Calculated properties

Formula & Space group & Case & experiment & Functional & Average volume per atom [Å^3/atom] \\
\hline
body-centered cubic Ga & Im-3m & - & Ga (Cmcm): volume 18.68 Å³/atom (257 K, diffraction) & PBE+D3 & 18.8 \\
B1 AgCl & - & +3% biaxial strain in the (110) plane & unstrained AgCl (Fm-3m): volume 21.33 Å³/atom (diffraction) & DFT (PBEsol) & 20.5 \\
tetragonal C5Ta3W2 & I4/mmm & -1.6% biaxial strain in the (001) plane & - & PET-OMAD-S (machine-learned potential) & 10.4 \\
monoclinic NiPt2Si4Ti & Pm & +2.4% biaxial strain in the (010) plane & - & DFT (PBE) & 15.0 \\
WNbO4 & Cmmm & - & - & DFT (LDA) & 11.3 \\
tetragonal CdO2Zn & P-4m2 & -1.5% uniaxial strain along [100] & - & DFT (PBE) & 14.3 \\
monoclinic AlIn7N8 & Pm & -1% biaxial strain in the (001) plane & - & DFT (PBE) & 15.1 \\
tetragonal As4Cd5Mg & P-42m & - & - & PET-OMAD-S (machine-learned potential) & 25.1 \\
hexagonal AgInSb2 & P-6m2 & - & - & DFT (PBEsol) & 25.6 \\
monoclinic CGe3Si2Sn2 & Cm & - & - & PET-OMat-S (machine-learned potential) & 22.0 \\
cubic Cl6K2Sn & Fm-3m & - & volume 27.64 Å³/atom (diffraction) & DFT (r2SCAN) & 27.8 \\
trigonal Al2InP3 & P3m1 & - & - & PBE+D3(BJ) & 21.9 \\
trigonal S2Se2SnV & P-3m1 & - & - & PBE+D3(BJ) & 21.0 \\
tetragonal CdPbS2 & P4/mmm & - & - & DFT (LDA) & 22.2 \\
hexagonal HfN2V & P-6m2 & - & - & r2SCAN+SOC & 12.0 \\
CsKCl2 & R-3m & at 6 GPa & - & MACE-MPA-0 (machine-learned potential) & 29.9 \\